Calculated properties

- ordered Mg<sub>0.2</sub>Zn<sub>0.8</sub>O (I4/mmm, #139), Ga on the Zn site (site 2 of 2), 1 out of 20: r²SCAN+rVV10 theoretical width of the largest electronic gap close to E<sub>F</sub> 1.755 eV, theoretical energy of the lowest unoccupied state relative to the highest occupied state 0.000 eV [experiment: Mg0.2Zn0.8O (alloy, wurtzite, P63mc): optical gap = 3.75 eV (film, 300 K, nominal composition, Mg fraction 0.1725 by EDX, Tauc plot of absorption)]
- RuAl2 (Fddd), neutral Ru vacancy, 24-atom cell, Al-rich: r2SCAN meta-GGA formation enthalpy 1.5 eV
- AlB2-type ScB2 (P6/mmm): r2SCAN meta-GGA density of states within about 0.4 eV of the Fermi energy 0.273 states/eV per atom
- MgZn<sub>2</sub>O<sub>3</sub> (magnesium zinc oxide) (Cmc2<sub>1</sub>, #36): DFT (PBE) V/N 12 A^3/atom
- MgSiO<sub>3</sub>, (100)-cut slab, ~10 Å thick, indexed on the ordered crystal's axes, outermost Si replaced by Ge: vdW-DF2 E<sub>vac</sub> − E<sub>CBM</sub> 4.4 eV
- rhombohedral LaGaO3 (R-3c), (11-20) surface, 5.5 Å film: PBEsol+D3 VBM depth below vacuum 5.9 eV
- PbCd<sub>4</sub>S<sub>5</sub> (lead cadmium sulfide) (C2/m, #12), neutral vacancy on the S sublattice (next to 4 Cd and 2 Pb), 30-atom simulation cell, with respect to the elemental phases: r²SCAN+rVV10 formation enthalpy 3.1 eV
- ZrNCl (R-3m), sheet, 1 layer: DFT-LDA VBM depth below vacuum 6.9 eV
- beta-TaNO (P21/c): HSE06@PBE theoretical direct band gap 3.533 eV [experiment: smallest direct gap = 2.67 eV (powder, optical)]
- CoNi3Si4 (Pm): r2SCAN meta-GGA density of states within about 0.4 eV of the Fermi energy 0.275 states/eV per atom
- Pt<sub>3</sub>Fe<sub>3</sub>Sb<sub>2</sub>As (P-6, #174): DFT (PBEsol) net magnetic moment μ 0.9 μB/atom
- KHg2 (Imma), (110) surface, 6.7 Å film: DFT (PBE) theoretical band gap 0.0 eV [experiment: bulk KHg2 (Imma): band gap = 0 eV (a metal, no gap)]
- LuSi<sub>2</sub> (lutetium silicide) (P6/mmm, #191), neutral vacancy on the Lu sublattice, cell size N<sub>atoms</sub> = 36: optB88-vdW density of states within about 0.4 eV of the Fermi energy 0.476 states/eV per atom
- orthorhombic ZrSrO<sub>3</sub>(001) surface (Pnma, #62), 11.7 Å slab: RPBE VBM depth below vacuum 5.3 eV
- CaReH<sub>9</sub> (calcium rhenium hydride) (P6<sub>3</sub>/mmc, #194): DFT (PBE) E<sub>form</sub> -0.2 eV/atom
- Ti<sub>2</sub>PtNiSi<sub>2</sub> (titanium platinum nickel silicide) (Pmn2<sub>1</sub>, #31), (100)-oriented surface, 5.6 Å slab: r²SCAN+rVV10 WF 4.6 eV
- RuCu4Al10 (R-3m), Cd substituting for Al (site 5 of 5), 10% Cd: DFT (PBEsol) cell length a 4.079 Å, lattice constant c 50.89 Å, mean dopant-site bond length (CN = 4) 2.591 Å, per-atom volume change ΔV/V<sub>0</sub> 2.497 %
- HfWO4 (Pc): DFT (PBE) V/N 11 A^3/atom
- tetradymite-type Bi<sub>2</sub>Se<sub>2</sub>Te: HSE06@PBE theoretical band gap 1.2 eV [experiment: Bi2Se2Te (alloy, R-3m): band gap = 0.25 eV (ARPES at 10-80 K)]
- Si<sub>3</sub>C(11-20) surface (P3m1, #156), 3.4 Å slab: DFT (PBE) γ<sub>surf</sub> 0.6 J/m^2
- CdCl<sub>2</sub> (cadmium chloride) (R-3m, #166), ultrathin sheet, 1 layer thick: DFT-LDA theoretical band gap 3.7 eV [experiment: bulk CdCl2 (R-3m): band gap = 6.4 eV (single crystal, near-normal-incidence reflectance)]
- CoRhAl<sub>6</sub> intermetallic (P-6m2, #187), Zn on the Al site (next to 3 Rh), 1 out of 24: PET-OMat-S (machine-learned potential) substitution energy E<sub>sub</sub> 0.3 eV
- NiSnBr6 (R3), sheet, 1 layer: HSEsol largest local magnetic moment (spin contribution) 1.576 μB
- FePt2Hg (P4/mmm): DFT (PBE) incompressibility 159 GPa
- ordered Sn<sub>0.5</sub>Ge<sub>0.5</sub> (R-3m, #166): BLYP (remark: doubtful: it includes the strain energy of another functional's geometry) E<sub>form</sub> 0.1 eV/atom
- Ge (Ia-3), C substituting for Ge, 1 in 32: DFT-LDA substitution energy E<sub>sub</sub> 2.2 eV
- Ga<sub>3</sub>AlIn<sub>2</sub>N<sub>6</sub> (gallium aluminum indium nitride) (P31m, #157), (10-10)-oriented surface, 4.9 Å slab: HSE06@PBE theoretical direct band gap 1.867 eV
- 1T-HfS<sub>2</sub>, ultrathin sheet, layer count 3: optB86b-vdW E<sub>vac</sub> − E<sub>CBM</sub> 5.3 eV
- NbP (I41md), (110) surface, 5.9 Å film: LAK (remark: doubtful: it includes the strain energy of another functional's geometry) γ<sub>surf</sub> 1.9 J/m^2
- Pd<sub>4</sub>Se (palladium selenide) (P-42<sub>1</sub>c, #114), (001)-oriented surface, 5.6 Å slab: PET-MAD-S 1.6 (machine-learned potential) γ<sub>surf</sub> 1.2 J/m^2
- ScAlO3 perovskite (Pnma), (001) surface, 5.0 Å film: MS2 (remark: doubtful: it includes the strain energy of another functional's geometry) γ<sub>surf</sub> 1.8 J/m^2
- SiGe (Pmma), (100) surface, 11.9 Å film, hydrogen-capped: HSE06@PBE VBM depth below vacuum 4.8 eV